First-principles data

Ti₂Ru₃Ga intermetallic in P4/mmm | DFT-PBEsol (remark: without LO-TO splitting) | highest zone-center phonon 347 cm-1
Ca2CuFeO3Se in P4/nmm | DFT-PBEsol (remark: without LO-TO splitting) | highest zone-center phonon 615 cm-1
CaNi₂In₂ intermetallic in I4/mmm | SevenNet-l3i5 (machine-learned potential) (remark: without LO-TO splitting) | highest zone-center phonon 252 cm-1
Sc₅AsTe₅ in C2/m | DFT-PBEsol (remark: without LO-TO splitting) | highest zone-center phonon 249 cm-1
TiNb₃CN₃ in R3m | DFT-PBEsol (remark: without LO-TO splitting) | highest zone-center phonon 698 cm-1
RbAgGaF6 in C2 | SevenNet-0 (machine-learned potential) (remark: doubtful; without LO-TO splitting) | highest zone-center phonon 445 cm-1
NiWO₄ (nickel tungsten oxide) in P2₁/c | DFT-PBEsol (remark: without LO-TO splitting) | highest zone-center phonon 873 cm-1 [observed: NiWO4 (monoclinic wolframite, P2/c): highest zone-centre phonon = 892 cm⁻¹ (single crystal, 300 K, polarized Raman scattering)]
Bi₂OSF₂ in Pmc2₁ | SevenNet-0+D3(BJ) (machine-learned potential) (remark: without LO-TO splitting) | highest zone-center phonon 466 cm-1